First-principles data

Compound; Space group; Case; experiment; Method; Remark; Result
sodium trititanate; P2₁/m; -; optical gap 3.7 eV (pristine, undoped, UV-vis diffuse reflectance); r2SCAN; -; computed band gap 3.57 eV
Mn₂Fe₃; C2/c; -; -; r2SCAN; -; energy of formation 0.17 eV per atom
SrY2F8; C2/m; -; -; r2SCAN; -; "shear modulus 27 GPa; Young's modulus 73 GPa"
chalcopyrite TlCuSe₂; -; -; -; the relaxation of a second structure type (r2SCAN); -; computed functional's gap in the α-NaFeO2-type form 0.00 eV
Na6CoBr8; Fm-3m; -; -; r2SCAN; -; energy of formation -1.56 eV per atom
Nb₂Co₃Ga(20-21) surface; P6₃/mmc; -; -; r2SCAN; -; surface energy 2.52 J/m²
La₄SbSe₃; I4/mmm; -; -; r2SCAN+rVV10; -; volume 29.9 Å³ per atom
Chevrel-phase NaMo₆Se₈; -; -; -; PBEsol; -; net moment 0.00 μB per atom
MnIr₂; Cmcm; -; -; r2SCAN; -; net moment 0.00 μB per atom
LuSb₃O₉; P2₁/m; -; -; HSE06; -; computed band gap 3.33 eV
Hf₅ZrC₄(11-2) surface; C2/m; -; -; r2SCAN; -; surface energy 1.87 J/m²
CuPdS₂(010) surface; Pmna; -; -; r2SCAN; -; work function 5.82 eV
Ni2In-type MnPtGa; -; -; -; r2SCAN; -; bulk modulus 150 GPa
YCrN₂; Pnma; -; -; r2SCAN; -; "shear modulus 122 GPa; Young's modulus 303 GPa"
MnGa₄; Im-3m; -; ordered moment 0.8 μB (for Mn, at 1.5 K, by neutron powder diffraction, on a polycrystal); r2SCAN; -; "largest atomic moment 1.90 μB; magnetisation 0.00 T; size of the spin polarisation at Fermi level 0.00 %; lead of parallel spins over the best other order -148 meV per magnetic atom"
La₃MnFeS₇; P6₃; -; -; HSE06; -; computed band gap 2.32 eV
monazite-type lanthanum arsenate; -; -; -; HSE06; -; "computed least direct gap 6.51 eV; computed band gap with spin-orbit coupling 6.41 eV; density 5.53 g/cm³; energy above competing phases -168 meV/atom"
Li₆PdZn₂; R-3m; -; -; r2SCAN; -; volume 14.7 Å³ per atom
TiVGaC; P6₃mc; -; -; r2SCAN, quasi-harmonic to first order; -; thermal expansion along c at 300 K by r2SCAN 5.2 10⁻⁶/K
ThPt₃; P6₃/mmc; -; -; r2SCAN; -; "shear modulus 43 GPa; Young's modulus 120 GPa"
ScIrO4; P2/c; (11-1) surface; -; r2SCAN; -; surface energy 1.15 J/m²
KBPO4F; Cc; -; -; r2SCAN; -; "shear modulus 29 GPa; Young's modulus 71 GPa"
BaMg₂O₃; Immm; -; -; AFQMC on cohesion (against r2SCAN); -; correction by AFQMC to the cohesive energy -0.07 eV per atom
Pm2RuGa3; P63/mmc; -; -; PBEsol+DMFT at 600 K with a fixed double counting; 4f levels left out; magnetic ions' share of the states at the poorer edge of the gap by DMFT, taken as 0 if there is no gap or a wide band sets it 0.00 %
pseudobrookite ferric titanate; -; -; density 4.36 g/cm³ (pseudobrookite, from X-ray cell); r2SCAN+U; -; "density 4.34 g/cm³; energy above competing phases 28 meV/atom"
Ba8Bi4O17; Cm; -; -; r2SCAN; -; computed band gap 1.31 eV
Cu₂Au₅(101) surface; C2/c; -; -; r2SCAN; -; work function 4.83 eV
brownmillerite dicalcium aluminate; -; -; -; r2SCAN; -; "shear modulus 85 GPa; Young's modulus 217 GPa"
Th₃Bi₂N₂; I4/mmm; -; -; r2SCAN; -; "density 10.57 g/cm³; energy above competing phases 73 meV/atom; cohesive energy 5.98 eV/atom; states at Fermi level 0.31 per eV per atom"
Li₂Ta₃N₅(001) surface; C2/m; -; -; r2SCAN; -; surface energy 1.38 J/m²
Ti₃SnO₈; Cmmm; -; -; r2SCAN; -; "density 4.99 g/cm³; energy above competing phases 35 meV/atom; cohesive energy 6.26 eV/atom"
Ti₄MnBi₂; I4/mcm; -; -; r2SCAN; -; "density 7.87 g/cm³; energy above competing phases -75 meV/atom; cohesive energy 4.09 eV/atom; states at Fermi level 0.38 per eV per atom"